Simulation summary

- ordered GaTe$_{0.5}$S$_{0.5}$, Si$_\text{Ga}$ (next to 1 Ga, 1 S and 2 Te) in a sheet, 1 of 16 replaced: r2SCAN+SOC calculated largest E$_{g}$ near the Fermi energy 1.534 eV, calculated electronic gap between occupied and empty levels 0.000 eV
- La$_{3}$CuSiS$_{7}$ (#173), As$_\text{S}$ (site 3 of 3), 1 of 28 replaced: hybrid DFT (HSE06) (remark: doubtful) calculated largest E$_{g}$ near the Fermi energy 1.136 eV
- Rb$_{2}$TeO$_{4}$ (#139): hybrid DFT (HSE06) calculated largest E$_{g}$ near the Fermi energy 2.850 eV, calculated electronic gap between occupied and empty levels 2.850 eV
- NaCu2H2Se2O10 (C2/m), neutral O vacancy (site 2 of 4), 34-atom cell: B1WC calculated largest E$_{g}$ near the Fermi energy 0.928 eV, calculated electronic gap between occupied and empty levels 0.000 eV, total magnetic moment per cell 2 μB, largest on-site spin moment 0.550 μB
- Ga$_{2}$AlPSb$_{2}$ (#119), neutral Sb$_\text{Ga}$, 30 atoms per supercell: r2SCAN+D3(BJ)-ATM calculated largest E$_{g}$ near the Fermi energy 0.522 eV, calculated electronic gap between occupied and empty levels 0.522 eV
- Ag3SO4F (P-43m): r2SCAN0 calculated largest E$_{g}$ near the Fermi energy 3.656 eV, calculated electronic gap between occupied and empty levels 3.656 eV
- LiLa$_{2}$FeO$_{6}$ (#148), Ir$_\text{Fe}$, 1 of 4 replaced: r2SCANh (remark: not the ground state; doubtful) calculated largest E$_{g}$ near the Fermi energy 0.974 eV
- Ga$_{4}$Al$_{3}$P$_{3}$As$_{4}$ (#8), Hg$_\text{Al}$ (next to 2 As and 2 P), 1 of 6 replaced: mBEEF calculated largest E$_{g}$ near the Fermi energy 1.402 eV, calculated electronic gap between occupied and empty levels 0.000 eV
- NaLiBa$_{2}$H$_{6}$ (#123): DD-RSH-CAM calculated largest E$_{g}$ near the Fermi energy 3.867 eV, calculated electronic gap between occupied and empty levels 3.867 eV
- RaHfS$_{3}$ (#38): DSH calculated largest E$_{g}$ near the Fermi energy 1.636 eV, calculated electronic gap between occupied and empty levels 1.636 eV
- ordered Hf$_{0.5}$Zr$_{0.5}$O$_{2}$ (#109): PBE0-1/3 calculated largest E$_{g}$ near the Fermi energy 7.525 eV, calculated electronic gap between occupied and empty levels 7.525 eV
- Sr$_{2}$SnO$_{4}$ (#64), Ti$_\text{Sr}$, 1 of 8 replaced: hybrid DFT (HSE06) calculated largest E$_{g}$ near the Fermi energy 2.908 eV, calculated electronic gap between occupied and empty levels 2.908 eV [experiment: undoped Sr2SnO4 (Cmce): optical gap 4.6 eV (roughly, at an unstated temperature, by optical absorption)]